Simulation summary

| formula | space group | system | functional | result | measured |
|---|---|---|---|---|---|
| beta-WB | Cmcm | - | PET-OMAD-S (machine-learned potential) | V/N 10 Å^3/atom | WB (I41/amd): volume = 10.27 Å³/atom (diffraction) |
| intermetallic MnFePt$_{6}$ | P4/mmm | biaxial ε$_{∥}$ = +2%, (001) plane | PBE | V/N 15 Å^3/atom | - |
| Ge$_{7}$Sn | P3m1 | - | PBE | V/N 26 Å^3/atom | - |
| cubic hafnia | - | - | r2SCAN | orientationally averaged effective hole mass (harmonic average) 0.710 mₑ | - |